DFT results

Within DFT-LDA, MgGeIn2O5 (P3m1, trigonal) (remark: doubtful: it includes the strain energy of another functional's geometry) is found to have a ΔE_f of -1.83 eV per atom.
Hf2SnS5Se (P3m1) was studied in HSE06+D3, where its a equals 3.647 Å, its c equals 18.29 Å, its crystal density equals 5.636 g/cm3, its mean distance to the closest neighbouring atom equals 2.555 Å, its shortest Se–neighbor distance in the first coordination shell equals 2.653 Å and its first-shell Se bond distance (max.) equals 2.653 Å.
CdI3 (C2, monoclinic) was studied in DFT (PBEsol), where its directionally averaged hole effective mass (harmonic mean) equals 1.256 mₑ and its median optical excitation energy equals 4.592 eV.
Within DFT-LDA, Fe2Ru9Cu (P4/mmm, tetragonal) (ε_biax = -0.75% in the (001) plane) is found to have a total magnetic moment per atom of 0.00 μB/atom.
Within DFT-LDA, In2SeS (Cm) is found to have an average volume per atom of 23.3 A^3/atom.
H3Se2 (P1, triclinic) was studied in r2SCAN+D3(BJ), where its arithmetic mean of the Voigt and Reuss shear moduli equals 5.83 GPa, its Young's modulus (Voigt–Reuss–Hill average) equals 14.55 GPa and its isotropic Poisson ratio (VRH) equals 0.249.
Within BEEF-vdW, W2VS3Se3 (Cm, monoclinic) is found to have a theoretical bandgap energy of 0.00 eV.
scheelite LuVO4 (under +1.5% shear between [001] and [100]) was studied in HSE06 hybrid DFT, where its theoretical bandgap energy equals 4.14 eV. As measured, unstrained LuVO4 (I41/amd) has a band gap of 3.79 eV (normal-incidence reflectance maximum).
Ga3AlTeSe3 (P3m1) was studied in r2SCAN+D3(BJ), where its theoretical smallest valence-to-conduction band gap at the same k-point equals 0.944 eV.
Within TASK, AgAu3In4O8 (R-3m, rhombohedral) is found to have a theoretical bandgap energy of 1.25 eV.
Cl (Cmce) (+2.25% uniaxial strain along [100], other dimensions held) was studied in r2SCAN+D3(BJ), where its directionally averaged hole effective mass (harmonic mean) equals 3.695 mₑ.
Within r2SCAN meta-GGA, Ba2CoCuN (P4/mmm, tetragonal) is found to have an average DOS within approximately ±0.2 eV of the Fermi level of 0.453 states/eV per atom.
Hf2MoCd (P4/mmm, tetragonal) was studied in DFT (PBEsol), where its ΔE_f equals -0.13 eV per atom.
TaIr7 (Fm-3m, cubic) was studied in OFR2, where its average DOS within approximately ±0.2 eV of the Fermi level equals 0.797 states/eV per atom.
Within PET-OMat-S (machine-learned potential), Pb4SnSe2Te3 (Imm2, orthorhombic) (ε_biax = +3% in the (010) plane) is found to have an E(ε) − E(0) of 11.69 meV/atom and an average in-plane stress (tensile positive) of 1.689 GPa.
Within HISS, Ti2TaV3C4 (P-3m1) (at 12 GPa) (remark: doubtful: the cell isn't fully relaxed) is found to have a total magnetic moment per atom of 0.29 μB/atom.
Cu3In2Sn (Amm2, orthorhombic) was studied in r2SCAN meta-GGA, where its average volume per atom equals 18.3 A^3/atom.
Ge4P5N3 (R3, rhombohedral) was studied in DFT-LDA (remark: doubtful: it includes the strain energy of another functional's geometry), where its ΔE_f equals 0.04 eV per atom.
Within DFT (PBEsol), V3GeO8 (Immm, orthorhombic) is found to have a total magnetic moment per atom of 0.25 μB/atom.
Mg2PAs3 (Cmc2_1, orthorhombic) was studied in GAM (remark: without LO-TO splitting), where its highest-frequency Γ mode without LO–TO splitting equals 386 cm-1.
FeGaO3 (P6_3/mmc, hexagonal) was studied in DFT (PBEsol), where its ΔE_f equals -1.47 eV per atom.
Pb2Cd2SnS5 (I4mm, tetragonal) (ε_biax = -1% in the (110) plane) was studied in DFT (PBEsol), where its E(ε) − E(0) equals 2.421 meV/atom and its average in-plane stress (tensile positive) equals -1.579 GPa.
Within r2SCAN+rVV10, CrMn2Br6 (C2/m) is found to have a total magnetic moment per atom of 1.56 μB/atom.
Fe6InGa3Al2 (Cm) was studied in MS0, where its average DOS within approximately ±0.4 eV of the Fermi level equals 0.450 states/eV per atom, its spin polarisation in the vicinity of the Fermi level equals -32.23 % and its largest on-site spin moment equals 1.906 μ_B.